Simulation summary

formula & symmetry & case & theory & result & experiment \\
\hline
Al2 Li1 Pt1 & Fm-3m & wavelength: 800, thickness: 10 & DFT-PBEsol & redness a* 43; yellowness b* -21; chroma C* 48; share of sunlight that a flat surface absorbs 34 %; transmittance of daylight through a film 10 nm thick 77 %; width of the hyperbolic range of photon energy 0.00 eV & - \\
PrAlO3 & R-3c & - & a learned potential, at 300 K with vibrations, on a structure that the potential relaxed and DFT didn't & volume at 300 K with vibrations by a learned potential 10.61 Å³ per atom & volume = 10.78 Å³/atom (diffraction) \\